Computed values

According to r²SCAN+rVV10, PNbS4 (P-6m2) has a calculated band-gap energy of 0.00 eV.
At the PBEsol level, an isolated sheet of AlSb (+1.5% uniaxial strain in its plane, at right angles to a shortest lattice vector) shows a work function of 4.25 eV.
At the r2SCAN level, cubic AsTe (#225) (+2.4% uniaxial strain along [111]) (remark: doubtful) shows a density of states N(E) averaged over approximately E$_{F}$ ± 0.2 eV of 0.522 states/eV per atom, a mean carrier speed at the Fermi energy of 14.93 10⁵ m/s and a total energy per atom referenced to zero strain of 1.689 meV atom⁻¹.
According to LDA, tetragonal WAs (#109) has a volume of 15.8 Å^3/atom.
According to PBE, tetragonal TaSbS$_{5}$ (#107) has a calculated density of 2.923 g/cm^3, an average nearest-neighbor distance of 2.372 Å, a lattice parameter along the a axis of 6.151 Å, a c-axis lattice parameter of 13.90 Å and an average nearest-neighbor distance at the 2-coordinate S site of 2.597 Å.
According to r2SCAN, Si-XII (-2% biaxial strain in the (0001) plane) has a volume of 17.7 Å^3/atom. In the lab, unstrained Si (Fd-3m) shows a volume of 20.02 Å³/atom (298 K, diffraction).
According to PBE+D3(BJ), hexagonal InGaS$_{2}$ (#187) (+1.5% biaxial strain in the (0001) plane) has a lattice parameter along the a axis of 3.789 Å, a c-axis lattice parameter of 15.68 Å, a calculated density of 4.236 g/cm^3, an average nearest-neighbor distance of 2.459 Å, a smallest first-neighbour distance of gallium of 2.407 Å and a distance from Ga to its farthest first-shell neighbor of 2.461 Å.
At the HSE06 level, orthorhombic Ge$_{3}$Si$_{5}$ (#35) (at 6 GPa) shows a calculated minimum direct band gap of 0.870 eV.
According to PBE, SnMoO4F2 (Pmmm) has a volume of 15.6 Å^3/atom.
According to LDA, rhombohedral InAlMgO$_{4}$ (#160) (+1.5% shear strain between [11-20] and [0001]) (remark: doubtful) has a hole conductivity effective mass (directional harmonic mean) of 2.314 m₀.
At the PBEsol level, tetragonal Ca$_{2}$NbSnO$_{6}$ (#123) shows a volume of 12.9 Å^3/atom.
According to r2SCAN, Co2PbSb3O8 (Ama2) has a maximum site-projected spin moment of 2.920 μ_B.
According to r2SCAN, TiIn (Pm-3m) has an enthalpy of formation of -0.10 eV/atom.
According to r2SCAN, orthorhombic Sn$_{5}$ZrMn$_{4}$O$_{15}$ (#35) has a maximum site-projected spin moment of 3.760 μ_B.
According to PBE, monoclinic Mg$_{5}$ZnO$_{6}$ (#12) (+1.5% biaxial strain in the (010) plane, other dimensions held) has a calculated minimum direct band gap of 3.280 eV.
At the LDA level, IrCoAl2 (P4/mmm) shows a density of states N(E) averaged over approximately E$_{F}$ ± 0.2 eV of 0.353 states/eV per atom, a mean carrier speed at the Fermi energy of 3.553 10⁵ m/s, a G$_{H}$ of 128.0 GPa, a polycrystalline Young's modulus (Hill) of 324.3 GPa, an elastic constant C$_{11}$ of 374.9 GPa and an elastic constant C$_{12}$ of 160.5 GPa.
According to MACE-MPA-0 (machine-learned potential), orthorhombic YGa$_{2}$N$_{3}$ (#63) has a volume of 11.9 Å^3/atom.
At the HSE06@PBE level, SnCN2H5Br3 (Amm2) shows a calculated minimum direct band gap of 1.375 eV.
According to r2SCAN, tetragonal Co$_{2}$ZrSi$_{2}$ (#139) has a density of states N(E) averaged over approximately E$_{F}$ ± 0.2 eV of 0.426 states/eV per atom.
According to HSE06@PBE, a sheet of Tl4O3 (-1% biaxial strain in its plane) has an ionisation energy of 4.94 eV.
According to PBEsol, tetragonal HfZrO$_{4}$ (#115) (+0.8% uniaxial strain along [001]) has a static dielectric constant ε$_{0}$ of 60.4. Experiment gives Hf0.5Zr0.5O2 (alloy) a static permittivity of 61 (10 nm film, 1 kHz, zero bias, oxygen-deficient (0.1 s ozone dose), mixed orthorhombic/tetragonal, small-signal capacitance).
At the SevenNet-0 (machine-learned potential) level, LaSnRuTiO6 (F-43m) shows a volume of 12.4 Å^3/atom.
At the AM05 level, hexagonal Co$_{4}$InTl (#187) (at 2 GPa) shows a total magnetic moment per atom of 0.64 μ_B/atom.
At the GFN1-xTB (tight binding) level, orthorhombic HfTi$_{3}$O$_{8}$ (#21) (-2% biaxial strain in the (001) plane) (remark: doubtful) shows a conduction-band effective mass of 1.14 m₀.
At the PBEsol level, MnFe2 (C2/m) (-2.25% uniaxial strain along [100]) (remark: doubtful) shows a total magnetic moment per atom of 0.00 μ_B/atom.
According to PBEsol, orthorhombic ZrTiSi$_{2}$ (#31) (-0.5% biaxial strain in the (001) plane) has a density of states N(E) averaged over approximately E$_{F}$ ± 0.2 eV of 0.292 states/eV per atom, a total energy per atom referenced to zero strain of 1.084 meV atom⁻¹ and a ⟨σ$_{∥}$⟩ (tension positive) of -1.692 GPa.
At the HSE06@PBE level, In3GaSe2S2 (P3m1) (-2% biaxial strain in the (0001) plane) shows a calculated minimum direct band gap of 1.645 eV.
At the MACE-MPA-0+D3(BJ) (machine-learned potential) level, tetragonal CsRbMnHgF$_{6}$ (#129) (remark: doubtful: it relaxed to a cell whose proportions differ from the given one's by over 8%) shows a volume of 20.4 Å^3/atom.
According to PET-OMAD-S (machine-learned potential), cubic Ga$_{4}$PN$_{3}$ (#215) (-2% biaxial strain in the (111) plane) has a total energy per atom referenced to zero strain of 10.79 meV atom⁻¹ and a ⟨σ$_{∥}$⟩ (tension positive) of -6.682 GPa.
According to GW (G₀W₀@LDA), trigonal ScCuS$_{2}$ (#156) (at 1.5 GPa) has a calculated band-gap energy of 1.86 eV. Measurements on ScCuS2 (P3m1) at ambient pressure find a band gap of 1.8 eV (optical absorption).
According to LDA, monoclinic MgPt$_{3}$N$_{3}$F$_{3}$ (#6) (-3% biaxial strain in the (001) plane, other dimensions held) has a calculated band-gap energy of 0.00 eV.
At the revPBE level, monoclinic FeTi$_{2}$S$_{2}$Se$_{2}$ (#12) (at 20 GPa) shows a density of states N(E) averaged over approximately E$_{F}$ ± 0.2 eV of 0.411 states/eV per atom.